At the rev-vdW-DF2 level, hexagonal lithium barium antimonide LiBaSb (P-6m2) shows a bulk modulus B0 of 30 GPa.
At the DFT-HSE06 level, monoclinic Rh4As4SO3 (Cm) shows an average electron effective mass of 0.79 m₀.
According to DFT-HSE06, monoclinic Y2SiTe (C2/m) has a density of states N(E) averaged over approximately EF ± 0.4 eV of 0.216 states/eV per atom.
According to DFT (LDA), tetragonal intermetallic ZrTiRu (I4mm) (remark: doubtful: it includes the strain energy of another functional's geometry) has a formation energy per atom of -0.4 eV/atom.
Experimentally, BP (F-43m) has a formation enthalpy of -115 kJ/mol, or -0.598 eV per atom (give or take 0.024, from β-rhombohedral boron and white phosphorus, at 298 K, by fluorine combustion calorimetry). According to vdW-DF3-opt2, zinc-blende BP has a formation energy per atom of -0.4 eV/atom.
According to DFT-HSE06, ReNCl4 (I4) (at 2 GPa) has a computed Eg (direct) of 1.979 eV.
According to PET-OMat-S (machine-learned potential), tetragonal ordered In0.75Al0.25Bi (P-4m2) has a C44 of 21.04 GPa, a ν (Hill average) of 0.296, a polycrystalline P-wave velocity of 2.849 km/s, an isotropic aggregate VS of 1.532 km/s and a Debye temperature from elastic constants of 150.8 K.
At the PET-OMAD-S (machine-learned potential) level, orthorhombic MgZn2S2Te (Imm2) (remark: without LO-TO splitting) shows a top zone-centre optical mode of 344 cm^-1.